- Ca$_{3}$Ag$_{5}$F$_{12}$ (P$\bar{6}$2m, no. 189): r2SCAN cell volume per atom 14.4 Å^3/atom
- NaCuUSe$_{4}$ (P2$_{1}$/m, no. 11): r2SCAN cell volume per atom 24.0 Å^3/atom
- SrNi$_{2}$Bi$_{2}$ (P2$_{1}$/m, no. 11): r2SCAN cell volume per atom 22.6 Å^3/atom
- CuAl$_{2}$ (I4/mmm, no. 139): r2SCAN cell volume per atom 14.2 Å^3/atom [expt.: CuAl2 (I4/mcm): volume = 14.96 Å³/atom (diffraction)]
- ScNbZn$_{4}$ (F$\bar{4}$3m, no. 216): r2SCAN cell volume per atom 15.8 Å^3/atom
- AuHf$_{4}$S$_{8}$ (F$\bar{4}$3m, no. 216): r2SCAN cell volume per atom 22.3 Å^3/atom
- Tl$_{8}$Br$_{4}$Cl$_{3}$F (C2/m, no. 12): r2SCAN+rVV10 cell volume per atom 32.4 Å^3/atom
- Hf$_{4}$V$_{2}$C$_{3}$S$_{3}$ (C2/c, no. 15): r2SCAN cell volume per atom 13.9 Å^3/atom
- Bi2CuS3 (P-1): r2SCAN+rVV10 cell volume per atom 24.6 Å^3/atom
- Y2In3Si (Pmm2): r2SCAN cell volume per atom 24.2 Å^3/atom
- KNa$_{2}$SnF$_{8}$ (P2/m, no. 10): r2SCAN cell volume per atom 15.6 Å^3/atom
- FeC6N2H4Br2 (Pmc21): r2SCAN+rVV10 cell volume per atom 14.3 Å^3/atom [expt.: volume = 14.87 Å³/atom (298 K, diffraction)]
- YMgNiZn (F-43m): r2SCAN cell volume per atom 18.1 Å^3/atom
- RbAuTlSb (Amm2, no. 38): r2SCAN+rVV10 cell volume per atom 32.6 Å^3/atom
- Rb$_{2}$La$_{2}$PaS$_{6}$ (C2/m, no. 12): r2SCAN+rVV10 cell volume per atom 32.2 Å^3/atom
- Fr$_{2}$LiTaSe$_{4}$ (Fddd, no. 70): r2SCAN+rVV10 cell volume per atom 35.4 Å^3/atom
- CaAgZn$_{11}$ (C2/m, no. 12): r2SCAN cell volume per atom 15.7 Å^3/atom
- Sc4Ru5Sn (P4/mmm): r2SCAN cell volume per atom 16.3 Å^3/atom
- Zr$_{3}$ZnC$_{2}$ (P6$_{3}$/mmc, no. 194): r2SCAN cell volume per atom 15.8 Å^3/atom
- RaLa3Ni2O8 (Amm2): r2SCAN+U cell volume per atom 13.9 Å^3/atom
- RbMnBr$_{2}$Cl (R$\bar{3}$m, no. 166): r2SCAN+U+rVV10 cell volume per atom 28.9 Å^3/atom
- MgCu9Sb2 (R-3m): r2SCAN cell volume per atom 14.6 Å^3/atom
- BaNpCl$_{6}$ (R$\bar{3}$, no. 148): r2SCAN+U cell volume per atom 33.5 Å^3/atom
- CaGa$_{2}$(SeO$_{3}$)$_{4}$ (P$\bar{1}$, no. 2): r2SCAN cell volume per atom 13.2 Å^3/atom